First-principles data

Task: estimate the DD-RSH-CAM result for a neutral Mg antisite on the Pb site (Mg_{Pb}) (site 1 of 3) in MgPb3S3Se (space group R3m) (32 atoms/cell).
Answer: calculated largest gap near EF 0.921 eV and calculated energy of the lowest unoccupied state relative to the highest occupied state 0.921 eV

Task: estimate the hybrid DFT (HSE06) result for TiPt8 (space group I4/mmm).
Answer: atomic volume 15 Å³ per atom
In the lab, TiPt8 (I4/mmm) shows a volume of 14.96 Å³/atom (diffraction).

Q: What does WC give for cesium iron fluoride (CsFeF4) (space group P4/nmm) (remark: not the ground state)?
A: The formation enthalpy is -2.6 eV atom⁻¹.

Q: What does DFT (LDA) give for the neutral N vacancy (Vac_{N}) in vanadium zinc nitride (V2ZnN) (space group R-3m) (28 atoms/cell)?
A: The D(E) averaged from about 0.4 eV below to about 0.4 eV above EF is 0.709 states/eV per atom.

Q: What does DFT (r2SCAN) give for Fe incorporated on the Mn sublattice (Fe_{Mn}) in strontium manganese oxide (Sr3Mn2O7) (space group I4/mmm) (1-in-8 replacement) (remark: not the ground state)?
A: The lattice constant a is 3.812 Å, the unit-cell parameter c is 19.99 Å, the mean distance between the dopant and its 6 nearest neighbours is 1.903 Å and the relative change in volume per atom is 0.354 %.

Q: What does hybrid DFT (HSE06) give for the neutral K vacancy (V_{K}) (site 1 of 2) in K2TlSbCl6 (space group R3) (30-atom cell, μi = μi(pure element)) (remark: doubtful: it includes the strain energy of another functional's geometry)?
A: The E_form is 4.2 eV.

Q: What does HSE06+D3(BJ) give for the neutral Br vacancy (V_{Br}) (site 2 of 3) in ordered ZrI0.5Br2.5 (space group Amm2) (32-atom cell, μi = μi(pure element)) (remark: doubtful: it includes the strain energy of another functional's geometry)?
A: The E_form is 4.4 eV.

Q: What does mBEEF give for Rh substituting for Pt in PtS (space group P42/mmc) (1 in 16) (remark: doubtful: it includes the strain energy of another functional's geometry)?
A: The substitution energy E_sub is 0.3 eV.